Simulation summary

DFT-PBE predicts that a (010) slab of Pt3Se2Te4 (space group Cm) (film 7.9 angstroms in thickness) has a work function of 4.80 eV.
DFT-PBE gives a (001) slab of Nb4TaN5 (space group I4/m) (film 8.7 angstroms in thickness) (remark: doubtful) a density of states within about 0.2 eV of the Fermi level of 0.486 states/eV per atom.
RPBE gives a (001) slab of Ni2CoSi6 (space group Immm) (film 11.3 angstroms in thickness) (remark: doubtful: it includes the strain energy of another functional's geometry) a surface energy of 1.14 J/m².
In experiments on Al0.25Ga0.75N (alloy, amorphous), the optical gap is 4.1 eV (film, from transmission cutoff near 300 nm, UV-visible transmission). HSE06@PBE predicts that the neutral Al_{Ga} defect (site 1 of 3) in AlGa3N4 (space group Pm) (periodic cell with 32 atoms) has a calculated widest gap near the Fermi level of 3.825 eV and a calculated gap between filled and empty levels of 3.825 eV.
DFT-r2SCAN predicts that the Zn_{Ag} defect in tetragonal AISe (1 out of 8) has a substitution energy of -0.09 eV.
PBE0@PBE gives a (10-10) slab of ZnMgSe2 (space group P63mc) (film 7.2 angstroms in thickness) an ionization energy of 6.94 eV.
DFT-r2SCAN predicts that the S_{N} defect (next to 2 Nb and 4 Ta) in TaNb2CN2 (space group I4mm) (1 out of 10) has a density of states within about 0.4 eV of the Fermi level of 0.354 states/eV per atom.
PBE+D3(BJ) predicts that AlBN2 (space group Cm) has an energy of mixing from BN and AlN in the P63mc structure of 324.9 meV/atom.
DFT-PBEsol predicts that TiNbMoSi6 (space group P2) has a lattice constant a of 4.688 Å, a lattice constant b of 6.497 Å, a lattice constant c of 4.697 Å, a density of 5.418 g/cm³, a mean distance to the nearest neighbour of 2.531 Å and a mean distance from Nb to its 10 nearest neighbours of 2.664 Å.
DFT-PBE gives a (110) slab of AgPS3 (space group C2/m) (film 22.6 angstroms in thickness) a mean distance to the nearest neighbour of 2.148 Å, a distance between the film's outermost nuclei of 20.52 Å and a shortest distance between two atoms of 1.989 Å.
HSEsol gives the neutral Sb_{Se} defect (next to 1 Bi and 5 Sb) in a sheet of BiSb3Se2Te4 (periodic cell with 20 atoms) a work function of 5.09 eV.
r2SCAN+D4 predicts that the neutral V_{Ca} defect in CaCH2O3Cl (space group C2/m) (pure-element reservoirs, 32-atom supercell) (remark: doubtful: it includes the strain energy of another functional's geometry) has a formation energy of 8.72 eV.
DFT-PBEsol gives the (110) surface of rutile GeO2 (space group P42/mnm) (9.4 Å film) an ionization energy of 7.66 eV.
As measured, VAsO5 (P21/c) has a volume of 11.92 Å³/atom (298 K, diffraction). MACE-MPA-0+D3(BJ) (machine-learned potential) predicts that vanadium(V) oxide arsenate (space group Pmn21) has a volume of 13.1 Å³ per atom.
DFT-PBEsol gives a neutral C vacancy (next to 6 Ta) in Ta2NbC3 (space group P-3m1) (24-atom cell) a density of states within about 0.4 eV of the Fermi level of 0.359 states/eV per atom.
Experimentally, ZrO2 (monoclinic, P21/c) has a mean surface energy of 3.4 J/m² (surface enthalpy, anhydrous surface, averaged over facets, calorimetry on nanoparticles). DFT-PBE predicts that a (100) slab of polar orthorhombic zirconium(IV) oxide (film 10.5 angstroms in thickness) (remark: doubtful: it includes the strain energy of another functional's geometry) has a surface energy of 1.11 J/m².
DFT-PBEsol predicts that a (11-20) film of LuB2 (about 10 Å thick) has a lattice constant a of 3.649 Å, a lattice constant b of 5.567 Å, a mean distance to the nearest neighbour of 2.026 Å and a height between the outermost atoms of 8.352 Å.
PET-OMat-S (machine-learned potential) gives a (110) slab of Co2HfSi (space group P4/mmm) (film 5.9 angstroms in thickness) a surface energy of 1.42 J/m².
DFT-PBE gives a neutral In-on-Sb antisite in InGaPSb (space group P2221) (32-atom cell) a mean outward shift of the defect site's first shell of neighbours of -0.007 Å and a largest shift of a host atom of 0.214 Å.
Measurements on Ba (Im-3m) find a volume of 63.44 Å³/atom (300 K, diffraction). DFT-r2SCAN gives elemental barium (space group Im-3m) a volume of 65.0 Å³ per atom.
SevenNet-l3i5 (machine-learned potential) predicts that the neutral Sn_{Fe} defect in SnFe2V (space group Fm-3m) (pure-element reservoirs, 32-atom supercell) (remark: not the ground state) has a formation energy of 2.61 eV.
HSE06@PBE gives a (110) slab of SnSSe (space group Imma) (film 10.6 angstroms in thickness) an electron affinity of 5.02 eV.
SevenNet-l3i5 (machine-learned potential) gives the neutral Si_{Sn} defect in SnSi2Ge3 (space group Imm2) (pure-element reservoirs, 30-atom supercell) a formation energy of -0.08 eV.
DFT-PBEsol predicts that a (001) slab of WTa2Si6 (space group C222) (film 6.5 angstroms in thickness) has a surface energy of 2.50 J/m².